Calculated properties

When tetragonal ZrHfS4 (P-4m2) is calculated with revPBE, the calculated VBM–CBM gap is 0.9 eV.
We ran PET-OMat-S (machine-learned potential) on monoclinic Hf3Zr3N4 (Cm) (+2% uniaxial strain parallel to [001]) and found that its atomic volume is 14 Å³ per atom.
We ran PBEsol on tetragonal AuZn2 (I4/mmm) (uniaxial ε_[110] = +2.25%, ε_⊥ = 0) and found that its average distance from each atom to its closest neighbor is 2.701 Å, its shortest Au–neighbor distance in the first coordination shell is 2.716 Å and its maximum first-shell bond length around gold is 2.762 Å.
We ran PBE on orthorhombic AgCuNiSn (Pmn2_1) and found that its density of states within about 0.2 eV of the Fermi energy is 0.441 states/eV per atom.
We ran SCAN on In2AlBi3 (P3m1) (remark: doubtful) and found that its density of states within about 0.2 eV of the Fermi energy is 0.052 states/eV per atom.
When monoclinic Al2Hf2O7 (C2/m) is calculated with MACE-MPA-0 (machine-learned potential), the softest optical mode frequency at q = 0 (negative if unstable) is -43.19 cm^-1.
When orthorhombic Sr2BiNbO6 (Pmm2) (in the Ba2BiNbO6 lattice) is calculated with PBE (remark: doubtful), the average electron effective mass is 2.09 m₀.
We ran PBE on MgCdSSe (P3m1) (on the lattice of MgZnSSe) and found that its average distance from each atom to its closest neighbor is 2.449 Å and its average Cd-site bond length (4 nearest neighbors) is 2.538 Å.
When orthorhombic BaSrZr2O6 (Amm2) (+1.5% uniaxial strain parallel to [010]) is calculated with LDA, the calculated minimum direct energy gap is 3.393 eV.
When Mg2SnSiO6 (R3) is calculated with PBEsol+D3(BJ), the harmonic mean of the directional hole effective masses is 2.037 m₀, the Voigt–Reuss–Hill shear modulus is 101.3 GPa, the Young's modulus (Voigt–Reuss–Hill average) is 254.6 GPa, the elastic constant C11 is 363.5 GPa and the elastic constant C12 is 141.8 GPa.
When tetragonal CaTl2Si2 (P4mm) (-1% (110) biaxial strain) is calculated with PBEsol, the atomic volume is 28 Å³ per atom.
When monoclinic PbSbS2Br (C2/m) is calculated with WC, the average electron effective mass is 0.29 m₀.
When a 2D form of SnSe (ε_biax = +2.4% in plane) is calculated with PBE, the calculated VBM–CBM gap is 1.1 eV.
When NbMoN2 (Pmm2) is calculated with r2SCAN+rVV10, the atomic volume is 11 Å³ per atom.
As measured, unstrained SnCN2H5I3 (Amm2) has a volume of 21.13 Å³/atom (340 K, diffraction). When α-SnCN2H5I3 (Amm2) (+1.5% uniaxial strain parallel to [010]) is calculated with LDA, the atomic volume is 20 Å³ per atom.
When trigonal SnZn3O4 (P3m1) is calculated with MACE-MPA-0 (machine-learned potential), the elastic constant C11 is 139.1 GPa, the elastic constant C12 is 74.85 GPa, the elastic constant C13 is 50.02 GPa, the elastic constant C33 is 152.3 GPa and the elastic constant C44 is -27.11 GPa.
We ran rigid-ion Morse (force field) on GeSi3O8 (P3) (+1.6% uniaxial strain along [0001]) and found that its E_strain is 2.553 meV/atom and its σ (uniaxial, tension positive) is 2.927 GPa.
In experiments on BN (hexagonal (layered), P63/mmc), the smallest direct gap is 6.42 eV (film, 300 K, photocurrent excitation spectroscopy). When h-BN (P6_3/mmc) (P = 1.5 GPa) is calculated with PBE0, the calculated minimum direct energy gap is 5.372 eV.
When In3N2P (Cm) is calculated with MACE-MPA-0 (machine-learned potential), the atomic volume is 19 Å³ per atom.
We ran PBE on CsRbFCl (P4mm) (+1.5% uniaxial strain along [110]) (remark: without LO-TO splitting) and found that its highest Γ-point phonon frequency is 170 cm^-1.
When Ge5Se2Te3 (R-3m) is calculated with TPSS (remark: doubtful), the harmonic mean of the directional hole effective masses is 0.045 m₀.
When wurtzite MgTe (P6_3mc) is calculated with PBEsol, the harmonic mean of the directional hole effective masses is 0.441 m₀.
When trigonal CoPt2Ni2Si4 (P3m1) (-0.5% uniaxial strain parallel to [0001]) is calculated with PBE, the average lateral strain is 0.091 %.
When monoclinic Sc2Ga3Al3N8 (Pm) is calculated with PET-OMAD-S (machine-learned potential), the E_form is -1.2 eV/atom.
We ran PBE on trigonal GaAlN2 (P3m1) (-0.5% (0001) biaxial strain) and found that its average electron effective mass is 0.23 m₀.
We ran SevenNet-0 (machine-learned potential) on orthorhombic AgCu2Sn (Amm2) and found that its atomic volume is 16 Å³ per atom.
We ran SevenNet-l3i5 (machine-learned potential) on rhombohedral AlPSe3 (R-3) (remark: doubtful: it includes the strain energy of another functional's geometry) and found that its E_form is -0.4 eV/atom.
We ran PBE on orthorhombic Hf2TiTaSi4 (Pmmm) (P = 12 GPa) and found that its atomic volume is 15 Å³ per atom.
When rhombohedral GeSi7 (R3) (+2.4% (0001) biaxial strain) is calculated with PET-OMat-S (machine-learned potential), the atomic volume is 19 Å³ per atom.
We ran LDA on monoclinic Cu2ScAlO4 (C2/m) and found that its E_form is -2.4 eV/atom.
We ran PBEsol on orthorhombic SrCaAsI (Pmm2) and found that its mass density is 3.175 g/cm³, its average distance from each atom to its closest neighbor is 2.912 Å, its lattice constant a is 4.825 Å, its lattice parameter b is 4.903 Å, its c is 7.286 Å and its average As-site bond length (4 nearest neighbors) is 2.840 Å.
When D023 HfAl3 (I4/mmm) is calculated with r²SCAN, the atomic volume is 17 Å³ per atom.